| Compound | Symmetry | Functional | Result | measured |
|---|---|---|---|---|
| simple cubic Sb | - | DFT-PBE | density ρ 6.768 g cm⁻³; avg. NN distance rNN 3.103 Å; cell parameter a 3.103 Å; ⟨d⟩ from the Sb site to its 6 NNs 3.103 Å | a = 3.16 Å (diffraction); Sb (grey, R-3m): density = 6.68 g/cm³ (293 K) |
| PdO2 | I4_1/amd, tetragonal | MACE-MPA-0 (machine-learned potential) | formation energy per atom -0.32 eV per atom | - |